First-principles data

Within MEAM (force field), tetragonal NiCo₂Fe₃ (space group P4/mmm, #123) is found to have a modulus of rigidity (Hill average) of 65.76 GPa, a Hill-averaged Young's modulus of 177.9 GPa, an elastic modulus C11 of 228.4 GPa, an elastic modulus C12 of 187.8 GPa, an elastic modulus C13 of 189.7 GPa and an elastic modulus C33 of 222.2 GPa.
Cd7S5Se2 (space group I-4m2) was studied in Stillinger-Weber (force field), where its modulus of rigidity (Hill average) equals 38.22 GPa, its Hill-averaged Young's modulus equals 94.23 GPa, its elastic modulus C11 equals 112.3 GPa, its elastic modulus C12 equals 26.44 GPa, its elastic modulus C13 equals 37.54 GPa and its elastic modulus C33 equals 101.5 GPa.
Within MACE-MPA-0 (machine-learned potential), tetragonal CdLiPO₄ (space group I-4, #82) is found to have a modulus of rigidity (Hill average) of 22.01 GPa, a Hill-averaged Young's modulus of 58.30 GPa, an elastic modulus C11 of 85.75 GPa, an elastic modulus C12 of 38.78 GPa, an elastic modulus C13 of 45.96 GPa and an elastic modulus C33 of 66.67 GPa.
hexagonal Ag₃Co (space group P-6m2, #187) was studied in EAM (force field), where its modulus of rigidity (Hill average) equals 41.42 GPa, its Hill-averaged Young's modulus equals 111.5 GPa, its elastic modulus C11 equals 184.8 GPa, its elastic modulus C12 equals 102.4 GPa, its elastic modulus C13 equals 78.04 GPa and its elastic modulus C33 equals 197.1 GPa.
Within PBE, cubic GeTe (space group Fm-3m) is found to have a modulus of rigidity (Hill average) of 41.88 GPa, a Hill-averaged Young's modulus of 97.92 GPa, an elastic modulus C11 of 149.9 GPa, an elastic modulus C12 of -0.94 GPa and an elastic modulus C44 of 27.63 GPa. Experimentally, GeTe (R3m) has a shear modulus of 23.4 GPa (ultrasonic pulse-echo time of flight) and a Young's modulus of 50.9 GPa (resonant ultrasound spectroscopy at room temperature).
rock-salt YSb (space group Fm-3m, #225) was studied in PET-OMat-S (machine-learned potential), where its modulus of rigidity (Hill average) equals 31.30 GPa, its Hill-averaged Young's modulus equals 79.81 GPa, its elastic modulus C11 equals 138.7 GPa, its elastic modulus C12 equals 19.32 GPa, its elastic modulus C44 equals 19.70 GPa and its polycrystalline Poisson's ratio ν (Hill average) equals 0.275.
Within PET-OMat-S (machine-learned potential), monoclinic Ca₄SbNbS₈ (space group C2/m, #12) is found to have a modulus of rigidity (Hill average) of 19.09 GPa and a Hill-averaged Young's modulus of 49.36 GPa.
trigonal Be₂PI (space group P3m1, #156) (with the lattice vectors of Be₂AsI) was studied in PET-OMat-S+D3(BJ) (machine-learned potential), where its modulus of rigidity (Hill average) equals 16.82 GPa, its Hill-averaged Young's modulus equals 41.79 GPa, its elastic modulus C11 equals 110.0 GPa, its elastic modulus C12 equals 31.67 GPa, its elastic modulus C13 equals 4.99 GPa and its elastic modulus C33 equals 21.12 GPa.